We ran DFT-r2SCAN on gallium orthovanadate in C2/m, monoclinic (with the lattice vectors of GaNbO4) (remark: doubtful) and found that its average electron effective mass is 2.59 m_e.
We ran DFT (LDA) on VGaF3 in Pm-3m, cubic (remark: doubtful: it includes the strain energy of another functional's geometry) and found that its formation enthalpy is -2.08 eV per atom.
When YSbCu2Te4 in P2/m, monoclinic is calculated with DFT-PBEsol (remark: doubtful), the hole effective mass m_h* harmonically averaged over directions is 0.499 m_e.
When RbTe in Pbam, orthorhombic (under uniaxial strain of +0.8% in the [100] direction) is calculated with DFT-PBEsol, the lattice parameter a is 5.773 angstrom, the b-axis length is 10.90 angstrom, the lattice parameter c is 4.845 angstrom, the ρ_calc is 4.640 g/cc, the average nearest-neighbor distance ⟨d_NN⟩ is 3.190 angstrom and the shortest Rb nearest-neighbour distance is 3.539 angstrom. Experimentally, RbTe (Pbam) has a = 5.854 Å (powder, Rietveld refinement, on the paper's own axes).
When KCo2S2 in I4/mmm, tetragonal is calculated with WC, the D(E) averaged from about 0.2 eV below to about 0.2 eV above E_F is 0.850 states/eV per atom and the spin polarization near E_F is -38.21 %.
When Pb2CN2Cl2 in C2/m, monoclinic is calculated with DFT-PBEsol, the formation enthalpy is -0.52 eV per atom.
We ran DFT-PBEsol on MnFe3Co3Ni in Pmm2, orthorhombic (with the lattice vectors of MnFe3Pt3Ni) and found that its total magnetic moment per atom is 2.16 μB per atom.
When MoSn2S5Se in Cm, monoclinic is calculated with TM (remark: doubtful: it includes the strain energy of another functional's geometry), the formation enthalpy is -0.50 eV per atom.
When InAl3AsSb3 in Pmm2, orthorhombic is calculated with MACE-MPA-0 (machine-learned potential), the volume per atom is 29.4 Å³/atom.
We ran HSE06+D3(BJ) on TiWS3Se in R3m and found that its volume per atom is 17.8 Å³/atom.
We ran r2SCAN+D3(BJ) on ZrTiTe4 in P2/m, monoclinic (under biaxial strain of -2.4% in the (100) plane) and found that its E(ε) − E(0) is 10.66 meV per atom and its mean in-plane stress σ_∥ (positive = tensile) is -2.307 GPa.
We ran DFT-HSE06 on CsTlCd2Sb2 in P-3m1 and found that its theoretical band gap is 0.00 eV.
When NaMg2AlSeS3 in Cm (-1% biaxial strain in the (010) plane) is calculated with DFT-r2SCAN (remark: doubtful), the hole effective mass m_h* harmonically averaged over directions is 1.777 m_e.
We ran vdW-DF2 on Ba5V5O14 in P-3m1, trigonal (under biaxial strain of +1.5% in the (0001) plane) (remark: doubtful: so small a gap may close between the k-points) and found that its theoretical band gap is 0.05 eV.
When AuGa3As2Se2 in P-4m2, tetragonal is calculated with TM, the formation enthalpy is -0.24 eV per atom.
We ran DFT-PBEsol on Mn2FeGaN in P4/mmm, tetragonal (remark: doubtful: it relaxed to a cell whose proportions differ from the given one's by over 8%) and found that its volume per atom is 10.3 Å³/atom.
We ran rev-vdW-DF2 on SnGeS2Se2 in Cm, monoclinic (under biaxial strain of +1% in the (100) plane) (remark: doubtful) and found that its average electron effective mass is 0.31 m_e.
When C14H14Cl2ZnN2O in P-1, triclinic is calculated with DFT (LDA) (remark: doubtful), the average electron effective mass is 5.42 m_e.
When Ti3SbTe6 in R-3, rhombohedral is calculated with DFT-PBEsol, the formation enthalpy is -0.52 eV per atom.
We ran DFT-PBEsol on YNbN2 in P-6m2, hexagonal and found that its formation enthalpy is -1.51 eV per atom.
We ran r2SCAN+rVV10 on Ti2Nb4Ni9 in C2/m (remark: doubtful: it includes the strain energy of another functional's geometry) and found that its formation enthalpy is -0.17 eV per atom.
We ran DFT-r2SCAN on ScHfFeGe2 in C2/m, monoclinic and found that its ρ_calc is 8.534 g/cc, its average nearest-neighbor distance ⟨d_NN⟩ is 2.479 angstrom, its lattice parameter a is 9.940 angstrom, its b-axis length is 3.958 angstrom, its lattice parameter c is 9.582 angstrom and its β (conventional cell) is 118.8 degrees.
We ran DFT-PBEsol on MgAg2GeSe4 in Ama2, orthorhombic and found that its volume per atom is 25.3 Å³/atom.
We ran DFT-r2SCAN on FeCoPtAu5 in Pmm2 and found that its formation enthalpy is 0.08 eV per atom.